Computed values

When cubic LaRh3B in Pm-3m is calculated with r²SCAN, the calculated band gap is 0.00 eV. In experiments on it, the band gap is 0 eV (a metal, no gap).
We ran HSE on orthorhombic WMoCo2 in Cmmm and found that its calculated band gap is 0.00 eV.
When orthorhombic Mo3Nb in Cmcm is calculated with HSE, the calculated band gap is 0.00 eV.
We ran HSE on trigonal Al6P2AsSb3 in P3m1 (on the lattice of Ga6P2AsSb3) and found that its calculated band gap is 0.97 eV.
We ran r2SCAN+D3(BJ) on tetragonal yttrium niobate in I41/a (+1.5% uniaxial strain along [001]) and found that its calculated band gap is 4.38 eV. In experiments on unstrained YNbO4 (monoclinic fergusonite, C2/c), the band gap is 4.56 eV (powder, 300 K, diffuse reflectance).
When Y2CuAgSn in Amm2 (at 6 GPa) is calculated with WC, the calculated band gap is 0.00 eV.
We ran HSE on orthorhombic W5Ag in Cmmm (-2% biaxial strain in the (001) plane) and found that its calculated band gap is 0.00 eV.
We ran LDA on orthorhombic Sc2S2Se in Immm and found that its calculated band gap is 0.85 eV.